Computed values

N12 predicts that Ni2PdGe [P4/mmm] (remark: without LO-TO splitting) has a highest-frequency Γ mode without LO–TO splitting of 264 cm⁻¹.
DFT (PBEsol) predicts that MgCd2Te3 [P-3m1, No. 164] (remark: without LO-TO splitting) has a highest-frequency Γ mode without LO–TO splitting of 211 cm⁻¹.
DFT (PBEsol) predicts that KO [P-6m2] (remark: without LO-TO splitting) has a highest-frequency Γ mode without LO–TO splitting of 791 cm⁻¹. Experimentally, KO (Cmce) has a highest zone-centre phonon of 762 cm⁻¹ (powder, Raman).
r2SCAN meta-GGA gives NaGeO6I [P312] (remark: without LO-TO splitting) a highest-frequency Γ mode without LO–TO splitting of 720 cm⁻¹.
MACE-MPA-0 (machine-learned potential) predicts that 15R-SiC [R3m] (-0.8% biaxial strain in the (11-20) plane) (remark: without LO-TO splitting) has a highest-frequency Γ mode without LO–TO splitting of 879 cm⁻¹. In experiments on unstrained SiC (15R, R3m), the highest zone-centre phonon is 965 cm⁻¹ (Raman).
PET-OMat-S (machine-learned potential) gives Sr2RuRhGe2 [P-4m2, No. 115] (remark: doubtful: it relaxed to a cell whose proportions differ from the given one's by over 8%; without LO-TO splitting) a highest-frequency Γ mode without LO–TO splitting of 251 cm⁻¹.
r2SCAN meta-GGA gives ordered Cs1.5Rb0.5CuP [Pm, No. 6] (-3.6% biaxial strain in (100), no Poisson relaxation) (remark: without LO-TO splitting) a highest-frequency Γ mode without LO–TO splitting of 356 cm⁻¹.
PET-MAD-S 1.6 (machine-learned potential) predicts that ZnSiAsSb [Cc, No. 9] (remark: without LO-TO splitting) has a highest-frequency Γ mode without LO–TO splitting of 366 cm⁻¹.
r2SCAN meta-GGA predicts that KHg2InSe4 [I222, No. 23] (shear strain of +1.5% between the [100] and [010] directions) (remark: without LO-TO splitting) has a highest-frequency Γ mode without LO–TO splitting of 241 cm⁻¹.
SevenNet-l3i5 (machine-learned potential) gives Ca2CuZnO4 [P4/mmm, No. 123] (remark: without LO-TO splitting) a highest-frequency Γ mode without LO–TO splitting of 715 cm⁻¹.
HSE06 hybrid DFT predicts that VNi [Cmmm, No. 65] (remark: doubtful: it relaxed to a cell whose proportions differ from the given one's by over 8%; without LO-TO splitting) has a highest-frequency Γ mode without LO–TO splitting of 310 cm⁻¹.
r2SCAN meta-GGA gives MgHgS2 [R3m] (remark: without LO-TO splitting) a highest-frequency Γ mode without LO–TO splitting of 332 cm⁻¹.